PET-OMAD-S+D3(BJ) (machine-learned potential) run on BiSb3S6 (space group Cm) (remark: without LO-TO splitting) finished: highest-frequency Γ mode without LO–TO splitting = 292 cm^-1
r2SCAN run on ordered Sc0.75Ga0.25N (space group I4/mmm, No. 139), at p = 2.5 GPa finished: calculated direct band gap = 0.954 eV
LDA run on cristobalite-type BAsO4 finished: calculated direct band gap = 4.738 eV
r2SCAN run on CsNO3 (space group Pmmn), +1% biaxial strain in the (100) plane finished: mean atomic volume = 18 Å3/atom; vs experimental value: unstrained CsNO3 (P31): volume = 17.70 Å³/atom (diffraction)
AM05 run on Ag3AsSe4 (space group P-43m, No. 215) (remark: doubtful) finished: DOS within ~0.2 eV of E_F = 0.537 states/eV per atom
CHGNet 0.3.0 (machine-learned potential) run on Sc3NiCu2 (space group Cmmm, No. 65), at p = 6 GPa finished: lowest Γ-point phonon frequency excluding acoustic modes (imaginary reported as negative) = 37.97 cm^-1
r2SCAN run on ZrNi2P2 (space group I4/mmm, No. 139), ε_biax = -0.5% in the (100) plane finished: lowest Γ-point phonon frequency excluding acoustic modes (imaginary reported as negative) = 151.1 cm^-1
PBEsol run on InAl4BSb6 (space group P3m1, No. 156) finished: G_VRH = 27.75 GPa, VRH Young's modulus = 71.20 GPa, C11 = 91.51 GPa, C12 = 36.67 GPa, C13 = 31.08 GPa, C33 = 113.0 GPa